Calculated properties

Fe2Pd6Zn [Fmmm]
functional: DFT-r2SCAN
volume scaling exponent of the magnetic moment: 0.27
incompressibility K: 169 GPa

V₄MnRu [Cmmm]
functional: DFT-r2SCAN
volume scaling exponent of the magnetic moment: 7.75
incompressibility K: 155 GPa

Ni₂PtAl [P4/mmm]
functional: DFT-r2SCAN
volume scaling exponent of the magnetic moment: 1.06
incompressibility K: 214 GPa

Ca₂RhO₄ [Cmmm]
functional: DFT-r2SCAN
volume scaling exponent of the magnetic moment: 0.11
incompressibility K: 107 GPa

HfCrRuGa [F-43m]
functional: DFT-r2SCAN
volume scaling exponent of the magnetic moment: 0.83
incompressibility K: 171 GPa

MnPd6In [I4mm]
functional: DFT-r2SCAN
volume scaling exponent of the magnetic moment: 0.22
incompressibility K: 161 GPa

MnPd4Pt4 [I4/mmm]
functional: DFT-r2SCAN
volume scaling exponent of the magnetic moment: 1.28
incompressibility K: 205 GPa

LaMnFeP₂ [I-4m2]
functional: DFT-r2SCAN
volume scaling exponent of the magnetic moment: 1.18
incompressibility K: 78.0 GPa

Sr₂CuN₂ [I4/mmm]
functional: DFT-r2SCAN
volume scaling exponent of the magnetic moment: 0.15
incompressibility K: 75.0 GPa

TiW₂ [P-3m1]
functional: DFT-r2SCAN
volume scaling exponent of the magnetic moment: 3.22
incompressibility K: 237 GPa

MnB₄ [Immm]
functional: DFT-r2SCAN
volume scaling exponent of the magnetic moment: 1.73
incompressibility K: 277 GPa
experimental value: MnB4 (monoclinic, Peierls-distorted, P21/c): bulk modulus 254 GPa (synchrotron powder X-ray diffraction in diamond anvil cell)

BaCrN₃ [Cmcm]
functional: DFT-r2SCAN
volume scaling exponent of the magnetic moment: 1.76
incompressibility K: 91.9 GPa